Simulation summary

crystal	space group	case	observed	method	remark	result
BaPdS2	Imma	-	-	r2SCAN	-	formation energy per atom -1.24 eV per atom
Sr₂GaNbO₆	No. 123	[100]–[001] shear strain: +3.6%	-	PBEsol	-	average nearest-neighbour interatomic distance 2.090 angstrom; d_min(O–first shell) 1.943 angstrom; distance from oxygen to the furthest atom in its first coordination sphere 2.025 angstrom
RuFe₅Pt₂	No. 65	-	-	PBE	-	net magnetization 1.65 μB per atom
MgTi2O4	Fd-3m	at 5 GPa	-	LDA	-	density of electronic states g(E) within roughly 0.4 eV on either side of the Fermi level 0.535 states/eV per atom
lanthanum scandium oxide (LaScO₃)	No. 156	under 8 GPa	LaScO3 (Pnma) at ambient pressure: band gap = 6.0 eV (onset of optical conductivity)	rSCAN	-	computed band gap 4.17 eV
WCu₅	No. 182	-	-	PBEsol	-	density of electronic states g(E) within roughly 0.4 eV on either side of the Fermi level 0.654 states/eV per atom
B2 ruthenium monoaluminide	-	(001)-plane biaxial strain: +2%	-	LDA	-	density of electronic states g(E) within roughly 0.2 eV on either side of the Fermi level 0.803 states/eV per atom; average Fermi velocity 5.473 10⁵ m/s
MnNiBi₂	No. 164	-	-	PBE	-	formation energy per atom 0.11 eV per atom
Re₃Mn₃In₂C₂	No. 47	-	-	PET-OMat-S (machine-learned potential)	not the ground state	incompressibility 152 GPa
Ga₅ScN₆	No. 156	-	-	PBE	without LO-TO splitting	highest optical phonon frequency at Γ 700 1/cm
WMoTe₄	No. 8	+1.6% [010] uniaxial strain	-	rev-vdW-DF2	-	mean atomic volume 25.8 Å3/atom
wurtzite aluminium arsenide	No. 186	-	-	LDA	-	lowest Γ-point phonon frequency excluding acoustic modes (imaginary reported as negative) 69.07 1/cm
rock-salt TiN	Fm-3m	+0.75% biaxial strain in the (110) plane	-	GFN1-xTB (tight binding)	without LO-TO splitting	highest optical phonon frequency at Γ 281 1/cm
rutile titanium(IV) oxide	No. 136	-	TiO2 (anatase, I41/amd): electron mass = 1 m_e (approximate)	LDA	doubtful	effective mass of electrons 0.80 m0
Ge₂SSe	No. 14	-	-	PET-MAD-S 1.6 (machine-learned potential)	doubtful: it includes the strain energy of another functional's geometry	formation energy per atom -0.21 eV per atom
α-quartz silicon(IV) oxide	No. 154	(0001)-plane biaxial strain: -1.6%	unstrained SiO2 (P3221): volume = 12.56 Å³/atom (diffraction)	PET-OMat-S (machine-learned potential)	-	mean atomic volume 12.9 Å3/atom
Cd₄SSe₂Te	No. 156	(0001)-plane biaxial strain: +0.5%	-	Stillinger-Weber (force field)	-	mean atomic volume 28.6 Å3/atom
GaAlN₂	No. 160	-	-	PET-MAD-S 1.6 (machine-learned potential)	-	incompressibility 196 GPa
rutile germanium(IV) oxide	No. 136	-	volume = 9.26 Å³/atom (diffraction)	PBEsol	-	mean atomic volume 9.4 Å3/atom
Mg2SnSiN4	I-4	-2% biaxial strain in the (001) plane	-	HSE06@PBE	-	computed band gap 3.50 eV
CoMn	No. 221	-	-	MACE-MPA-0 (machine-learned potential)	-	mean atomic volume 11.9 Å3/atom
Fe₃NiB₂	No. 63	-	-	PBEsol	-	net magnetization 0.90 μB per atom
Sn₄ZrGe₅	No. 160	-	-	MACE-MPA-0 (machine-learned potential)	-	mean atomic volume 29.3 Å3/atom
Co₃NiSi₈	No. 12	(100)-plane biaxial strain: -1.5%	-	r2SCAN	-	mean atomic volume 12.3 Å3/atom